First-principles data

SrMg2PtGe (I4mm); r2SCAN+SOC; cell volume per atom 22 Å^3/atom
CTi2 (P-3m1); LDA (VWN); density of states N(E) averaged over approximately EF ± 0.4 eV 0.870 states/eV per atom
InB₅P₆ (#146); PBEsol; heat of formation -0.2 eV per atom
RhAg₂ (#139); PET-OMat-S (machine-learned potential); lowest zone-center optical phonon frequency (negative if imaginary) 94.01 cm^-1
Bi2In2S3O3 (P1); r2SCAN+D3(BJ) (remark: doubtful: it includes the strain energy of another functional's geometry); ΔE_mix vs. R-3 BiInO₃ and R-3 BiInS₃ 98.69 meV/atom
ordered Hg₀.₅Zn₀.₅S (#31); PBEsol; CBM effective mass 0.07 m_0
2H delafossite silver aluminum oxide, (0001) in-plane biaxial strain of +2%; PBEsol; E_strained − E_unstrained 8.987 meV/atom; average in-plane stress (tensile positive) 6.642 GPa
La₃MgN (#123), lattice parameters set to La₃ZnN values; PBEsol; density of states N(E) averaged over approximately EF ± 0.2 eV 0.752 states/eV per atom; directionally averaged bare plasma frequency 4.353 eV; ωp (basal plane) 4.686 eV; free-carrier plasma energy in the c direction 3.595 eV; ρ × λ (directional average) 13.10 10⁻¹⁶ Ω m²; product of resistivity and electron mean free path in the ab plane 11.04 10⁻¹⁶ Ω m²
Zr₄TiNb₃Ge₄ (#121); PET-MAD-S 1.6 (machine-learned potential); heat of formation -0.8 eV per atom
molybdenum diarsenide (#12), (001) in-plane biaxial strain of +1.6%; r2SCAN; a-axis length 9.214 angstrom; b-axis lattice constant 3.379 angstrom; c-axis lattice parameter 7.699 angstrom; ρ 7.849 g/cm^3; average distance from each atom to its closest neighbor 2.570 angstrom; min. As–1NN distance 2.480 angstrom [experiment: MoAs2 (monoclinic, C2/m): a = 9.064, c = 7.718 Å (single crystal, X-ray diffraction, on the paper's own axes)]
Sc₃Zn₂Ga (#164), (0001) in-plane biaxial strain of -1.6%; r2SCAN+rVV10; density of states N(E) averaged over approximately EF ± 0.2 eV 0.665 states/eV per atom
ordered BeHg₀.₅Zn₀.₅Te₂ (#156); r2SCAN; lowest zone-center optical phonon frequency (negative if imaginary) 22.66 cm^-1
MgB₂C₂ (#140); r2SCAN; cell volume per atom 9 Å^3/atom
Sn2Pb3GeTe6 (P1); r2SCAN; cell volume per atom 34 Å^3/atom
CaCuPtSi₂ (#119), (001) in-plane biaxial strain of +2.4%; vdW-DF3-opt1; density of states N(E) averaged over approximately EF ± 0.2 eV 0.429 states/eV per atom; E_strained − E_unstrained 7.715 meV/atom; average in-plane stress (tensile positive) 3.383 GPa
BeCd3Se2Te2 (C2); SevenNet-0 (machine-learned potential); heat of formation -0.5 eV per atom